* Rb2TlGeBr5 [Cmc21, No. 36]: r²SCAN+rVV10 average volume per atom 33.9 Å³/atom
* Sc4TaFe19P12 [Pm, No. 6]: r²SCAN average volume per atom 12.4 Å³/atom
* ordered RbLiPS3 [C2/m, No. 12]: r²SCAN+rVV10 average volume per atom 25.1 Å³/atom
* C10H7F3N2O2 [P21, No. 4]: r²SCAN+rVV10 average volume per atom 10.7 Å³/atom [measured: volume = 11.67 Å³/atom (293 K, diffraction)]
* La4CoBiSb [Cmcm]: r²SCAN+rVV10 average volume per atom 31.2 Å³/atom
* HfMoIr6 [P4/mmm, No. 123]: r²SCAN average volume per atom 14.9 Å³/atom
* UIBrF [R3m, No. 160]: r²SCAN+rVV10 average volume per atom 28.4 Å³/atom
* ScZrMn17 [P1, No. 1]: r²SCAN average volume per atom 15.5 Å³/atom
* KPaO2S [P4mm, No. 99]: r²SCAN average volume per atom 20.2 Å³/atom
* RbMnNpO6 [P312, No. 149]: r²SCAN+U average volume per atom 16.7 Å³/atom
* RbUSe2Cl [P21/m, No. 11]: r²SCAN+rVV10 average volume per atom 33.2 Å³/atom
* CmNiPb [Pnma, No. 62]: r²SCAN average volume per atom 21.9 Å³/atom
* TlBiVCl6 [P-31c, No. 163]: r²SCAN+U+rVV10 average volume per atom 29.9 Å³/atom
* La11Ni4In9 [Cmmm]: r²SCAN average volume per atom 27.2 Å³/atom
* Ag4ZnGa7 [P-3m1]: r²SCAN average volume per atom 16.9 Å³/atom
* V6O5F19 [P1, No. 1]: r²SCAN+U+rVV10 average volume per atom 12.3 Å³/atom